DFT results

## GeSnSSe (space group Cm)
HSE03 results
computed band gap Eg: 0.79 eV

## Ba3SrCa2S6 (space group Cm)
DFT (PBEsol) results
frequency of the lowest Γ-point optical mode (negative values denote imaginary frequencies): 67.31 1/cm
average high-frequency dielectric constant: 5.127
long-wavelength index of refraction (isotropic average): 2.264

## Ga3AlAsP3 (space group Pmm2)
DFT-LDA results
highest Γ-point phonon frequency of the simulation cell: 426.7 1/cm

## AgCuZnSiSe4 (space group #82), +1% biaxial strain parallel to (100)
DFT (r2SCAN) results
remark: without LO-TO splitting
top zone-centre optical mode: 398 1/cm

## NiAs-type TiAs (space group #194)
optB88-vdW results
computed band gap Eg: 0.00 eV

## Ta3NbAs4 (space group #5)
PET-OMAD-S (machine-learned potential) results
frequency of the lowest Γ-point optical mode (negative values denote imaginary frequencies): 89.87 1/cm

## RbVOBrCl3 (space group #1)
DFT (PBEsol) results
remark: doubtful
harmonic mean of the directional hole effective masses: 2.476 m₀

## Ga2Al2As2PSb (space group #3)
DFT-LDA results
empirically predicted hardness HV: 6.376 GPa
polycrystalline longitudinal sound velocity: 5.344 km s⁻¹
polycrystalline shear wave velocity: 3.072 km s⁻¹
elastic Debye temperature θD: 357.1 K

## Ge4S7O (space group #1)
SevenNet-0 (machine-learned potential) results
mean atomic volume: 24.0 A^3/atom

## Ga3BN2P2 (space group #115)
DFT (r2SCAN) results
frequency of the lowest Γ-point optical mode (negative values denote imaginary frequencies): 123.1 1/cm
mean phonon thermal conductivity κph at a temperature of 300 K: 68.50 W m-1 K-1
lattice thermal conductivity perpendicular to the c axis at 300 K: 79.29 W m-1 K-1
mean κ_lat of the monoisotopic crystal at T = 300 K: 74.83 W m-1 K-1

## Si7Ge (space group I-42m)
DFT (r2SCAN) results
crystallographic density Dx: 2.739 g/cm³
nearest-neighbor distance averaged over all atoms: 2.359 angstrom
length of lattice vector a: 5.465 angstrom
unit-cell edge length c: 10.93 angstrom
average Ge-site bond length (4 nearest neighbors): 2.397 angstrom

## Y2Si2Se7 (space group #12)
BEEF-vdW results
frequency of the lowest Γ-point optical mode (negative values denote imaginary frequencies): -132.0 1/cm

## Ti2NAs (space group #160)
DFT (PBEsol) results
density of states within about 0.2 eV of the Fermi energy: 0.230 states/eV per atom
mean Fermi velocity ⟨vF⟩: 3.652 10⁵ m/s
VRH shear modulus G: 125.6 GPa
E_VRH: 310.0 GPa
second-order elastic constant C11: 326.6 GPa
second-order elastic constant C12: 103.6 GPa

## LaBi2O4Br (space group #123), fixed YBi2O4Br cell
LAK results
computed band gap Eg: 1.94 eV

## In3BSbPAs2 (space group #8)
DFT (r2SCAN) results
frequency of the lowest Γ-point optical mode (negative values denote imaginary frequencies): 30.94 1/cm

## Na2PbHgCl6 (space group #146), +0.75% [1-100] uniaxial strain
SOGGA results
computed minimum direct band gap: 2.625 eV

## BaTiNb2O8 (space group #12)
DFT (PBEsol) results
CBM effective mass: 1.28 m₀

## Ge2Si (space group #44)
DFT (r2SCAN) results
frequency of the lowest Γ-point optical mode (negative values denote imaginary frequencies): 94.87 1/cm
mean phonon thermal conductivity κph at a temperature of 300 K: 58.09 W m-1 K-1
mean κ_lat of the monoisotopic crystal at T = 300 K: 69.38 W m-1 K-1

## Sc2InAlN4 (space group #12)
DFT (r2SCAN) results
remark: without LO-TO splitting
top zone-centre optical mode: 669 1/cm

## CsIO3 (space group #160)
AFQMC results
cohesion energy: 3.115 eV atom⁻¹

## Ti2CuGe (space group P4/mmm), +1% biaxial strain in the (001) plane
r2SCAN+rVV10+SOC results
density of states within about 0.2 eV of the Fermi energy: 0.921 states/eV per atom
mean Fermi velocity ⟨vF⟩: 2.588 10⁵ m/s
E_strain: 1.235 meV/atom
average in-plane stress (tensile positive): 1.224 GPa

## beta-Ga2O3 (space group #12), +2.4% biaxial strain parallel to (100)
DFT (r2SCAN) results
length of lattice vector a: 11.96 angstrom
b-axis length: 3.112 angstrom
unit-cell edge length c: 5.948 angstrom
crystallographic density Dx: 5.817 g/cm³
nearest-neighbor distance averaged over all atoms: 1.868 angstrom
d_min(O–first shell): 1.847 angstrom
experimental value: Ga2O3 (beta (monoclinic), C2/m): a = 12.214, b = 3.037, c = 5.798 Å (on the paper's own axes); unstrained Ga2O3 (beta, C2/m): density 5.88 g/cm³

## Al5P3O3 (space group #25)
SOGGA results
formation energy per atom: -1.39 eV atom⁻¹

## Hf4RhAg (space group #123)
DFT (r2SCAN) results
bulk resistivity × MFP, c direction: 44.12 10⁻¹⁶ Ω m²

## Na3BiS4 (space group I-43m)
MACE-MPA-0 (machine-learned potential) results
formation energy per atom: -0.61 eV atom⁻¹

## MgHF (space group #24)
DFT (r2SCAN) results
computed band gap Eg: 5.60 eV

## Hf3Se4Te2 (space group #12), -4.5% equibiaxial strain in (100), other strain components zero
HSE06+D3(BJ) results
density of states within about 0.2 eV of the Fermi energy: 0.115 states/eV per atom
E_strain: 40.04 meV/atom
average in-plane stress (tensile positive): -6.131 GPa

## NbMnFe (space group #74)
DFT (PBEsol) results
formation energy per atom: -0.20 eV atom⁻¹

## Cs6OS2 (space group P-3m1)
hybrid DFT (HSE06) results
computed minimum direct band gap: 3.159 eV

## Zr2TiCu (space group #123), +2% biaxial strain parallel to (100)
DFT (PBEsol) results
remark: without LO-TO splitting
top zone-centre optical mode: 225 1/cm

## InAlBi2 (space group #115)
PET-OMAD-S (machine-learned potential) results
remark: without LO-TO splitting
top zone-centre optical mode: 280 1/cm

## Ga3AlPAs3 (space group #38), +1.5% biaxial strain parallel to (001)
PBEsol+D3(BJ) results
remark: without LO-TO splitting
top zone-centre optical mode: 375 1/cm